First-principles data

| formula | space group | case | method | result | expt. |
|---|---|---|---|---|---|
| La2RhAu | Amm2 | - | r²SCAN | bulk modulus B 72 GPa | - |
| Na5Al3Cr2O10 | C2/m | - | r²SCAN+U | mean atomic volume 10 Å³ per atom | - |
| CaFe2O4 | Cmc21 | transition: Néel | r²SCAN+U fit to orders, Monte Carlo | antiferromagnetic ordering temperature T_N by total-energy mapping 684 K | CaFe2O4 (Pnma): Néel temperature 200 K (by neutron diffraction, on a single crystal) |
| EuV2Os4Si2 | I4/mmm | - | r²SCAN | mean atomic volume 16 Å³ per atom | - |